DFT results

Ge2TeS (P21/m) / r2SCAN (remark: without LO-TO splitting) / maximum zone-center phonon frequency (no LO-TO splitting) 296 cm^-1
α-beryllium hydride (Ibam, #72) / r2SCAN (remark: without LO-TO splitting) / maximum zone-center phonon frequency (no LO-TO splitting) 2061 cm^-1
Zr$_5$Ge$_3$ (P6$_3$/mcm, #193) / r2SCAN (remark: without LO-TO splitting) / maximum zone-center phonon frequency (no LO-TO splitting) 298 cm^-1
GdTi$_2$O$_5$ (Pbam, #55) / r2SCAN+U (remark: without LO-TO splitting) / maximum zone-center phonon frequency (no LO-TO splitting) 836 cm^-1
yttrium nickel borocarbide (I4/mmm, #139) / r2SCAN (remark: without LO-TO splitting) / maximum zone-center phonon frequency (no LO-TO splitting) 1266 cm^-1
MgMoF6 (R-3) / r2SCAN+U (remark: without LO-TO splitting) / maximum zone-center phonon frequency (no LO-TO splitting) 647 cm^-1
GdCuO$_2$ (R$\bar{3}$m, #166) / r2SCAN (remark: without LO-TO splitting) / maximum zone-center phonon frequency (no LO-TO splitting) 672 cm^-1
CaSiP$_2$ (I$\bar{4}$2d, #122) / r2SCAN (remark: has imaginary modes; without LO-TO splitting) / maximum zone-center phonon frequency (no LO-TO splitting) 506 cm^-1
iron(II) chloride (C2/m, #12) / r2SCAN+U+rVV10 (remark: without LO-TO splitting) / maximum zone-center phonon frequency (no LO-TO splitting) 269 cm^-1
Co-1212 (Sr$_2$YCu$_2$CoO$_7$) / r2SCAN+U (remark: without LO-TO splitting) / maximum zone-center phonon frequency (no LO-TO splitting) 650 cm^-1
L12 VRh$_3$ / r2SCAN (remark: without LO-TO splitting) / maximum zone-center phonon frequency (no LO-TO splitting) 231 cm^-1
La$_2$CoScO$_6$ (Fm$\bar{3}$m, #225) / r2SCAN+U (remark: has imaginary modes; without LO-TO splitting) / maximum zone-center phonon frequency (no LO-TO splitting) 812 cm^-1
In$_7$IrVO$_8$ (F$\bar{4}$3m, #216) / r2SCAN+U (remark: without LO-TO splitting) / maximum zone-center phonon frequency (no LO-TO splitting) 708 cm^-1
CaZrRuO$_6$ (P$\bar{3}$1c, #163) / r2SCAN (remark: without LO-TO splitting) / maximum zone-center phonon frequency (no LO-TO splitting) 691 cm^-1
copper(II) sulfate (C2/c, #15) / r2SCAN (remark: without LO-TO splitting) / maximum zone-center phonon frequency (no LO-TO splitting) 1166 cm^-1; vs observed: CuSO4 (Pnma): highest zone-centre phonon 1195 cm⁻¹ (powder, Raman)
AgMg$_2$AlTe$_4$ (I$\bar{4}$2m, #121) / r2SCAN+rVV10 (remark: without LO-TO splitting) / maximum zone-center phonon frequency (no LO-TO splitting) 311 cm^-1